At the PBEsol level, Co2PdNiGe4 (space group Pm) shows a crystallographic density Dx of 8.757 g/cm3, an average nearest-neighbor distance of 2.346 Å, a lattice parameter a of 5.328 Å, a lattice parameter b of 3.404 Å, a unit-cell parameter c of 5.997 Å and a ∠(a, c) of the conventional cell of 90.49 deg. At the EAM (force field) level, TiW (space group Pm-3m) (+1% biaxial strain in the (001) plane) (remark: without LO-TO splitting) shows a highest phonon wavenumber at q = 0 (without LO–TO splitting) of 249 cm⁻¹. According to PET-MAD-S 1.6 (machine-learned potential), ordered Sc0.75In0.25N (space group I4/mmm) has a volume of 11.7 A^3/atom. When unstrained Rh5B4 (P63/mmc) is measured, the volume is 10.72 Å³/atom (diffraction). At the MACE-MPA-0 (machine-learned potential) level, rhodium boride (Rh5B4) (space group P63/mmc) (uniaxial strain ε = -1% along [11-20]) shows a volume of 10.9 A^3/atom. According to r2SCAN, Cd8S7Se (space group P2/m) has a volume of 20.7 A^3/atom. At the PBEsol+D3(BJ) level, Li8S3O (space group Pm-3m) (+2.25% biaxial (001) strain at constant perpendicular cell length) shows a computed direct band gap of 2.924 eV. Experiment gives SrTiO3 (I4/mcm) a band gap of 3.2 eV (single crystal, 4.2 K, spectroscopic ellipsometry). According to HSE06, tetragonal SrTiO3 (space group I4/mcm) has a computed direct band gap of 3.379 eV. At the r2SCAN level, yttrium scandium nitride (YSc2N3) (space group P-3m1) (uniaxial strain ε = -2% along [0001]) shows a volume of 12.3 A^3/atom. At the r2SCAN+rVV10 level, molybdenum niobium nitride (MoNbN2) (space group P3m1) (under 10 GPa) shows a computed energy band gap of 0.00 eV. At the PBE+U level, Ba3V2O7 (space group I4/mmm) shows an E_f of -2.93 eV atom⁻¹. According to PBE, ordered Mg0.375Cd0.625Te (space group Amm2) (Amm2 site ordering, fraction of unlike pairs = 54%) has a volume of 35.6 A^3/atom. At the MACE-MPA-0 (machine-learned potential) level, the Ag-Cu-Al compound AgCuAl2 (space group Pmm2) shows a lowest optical phonon frequency at Γ (imaginary shown as negative) of 91.90 cm⁻¹. According to GLLB-SC, lead titanium oxide (PbTiO3) (space group P4mm) has a computed energy band gap of 2.99 eV. At the PBEsol level, zinc indium aluminum oxide (Zn3InAlO6) (space group R3m) (uniaxial strain ε = -2.4% along [1-100]) shows a volume of 11.4 A^3/atom. At the MACE-MPA-0 (machine-learned potential) level, the Lu-In compound LuIn3 (space group Pm-3m) shows a Hill-averaged shear modulus GH of 28.79 GPa, a VRH-averaged elastic modulus E of 73.61 GPa, a single-crystal elastic constant C11 of 84.07 GPa, a single-crystal elastic constant C12 of 40.95 GPa, a single-crystal elastic constant C44 of 34.95 GPa and a Poisson's ratio from the Hill-averaged bulk and shear moduli of 0.278. In experiments on FeS (α, iron-rich pyrrhotite), the formation enthalpy is -100 kJ/mol. At the PET-OMat-S (machine-learned potential) level, iron sulfide (FeS) (space group P63mc) shows an E_f of -0.27 eV atom⁻¹. According to WC, ordered Si0.5Sn0.5O2 (space group P-4m2) has a conduction-band effective mass of 0.23 m₀. As measured, Sb (R-3m) has a volume of 30.20 Å³/atom (diffraction). According to MS2, bcc Sb has a volume of 25.5 A^3/atom. At the GFN1-xTB (tight binding) level, Al4PAs3 (space group R3m) shows a volume of 21.6 A^3/atom. When AlP (F-43m) is measured, the band gap is 2.42 eV (zincblende, 300 K, indirect). According to WC, zincblende AlP (space group F-43m) has a computed energy band gap of 1.49 eV. In the lab, TaO2 (I41/a) shows a volume of 11.31 Å³/atom (diffraction). At the SevenNet-l3i5 (machine-learned potential) level, tantalum oxide (TaO2) (space group I41/amd) shows a volume of 12.3 A^3/atom. At the PBE level, ordered MnS0.5Se0.5 (space group P-6m2) shows an average Fermi velocity of 2.991 10⁵ m/s and a maximum site-projected spin moment of 3.726 μB. According to LDA, Mg2Zn2SeTe3 (space group Pm) has a hole effective mass mh* harmonically averaged over directions of 0.262 m₀. At the PET-OMat-S (machine-learned potential) level, an atomically thin sheet of ordered W0.5Mo0.5S2 (uniaxial strain εyy = +1.5%, y in-plane and ⊥ shortest lattice vector) shows an E_strained − E_unstrained of 2.338 meV atom⁻¹ and a 2D uniaxial stress σ (positive in tension) of 1.722 N/m.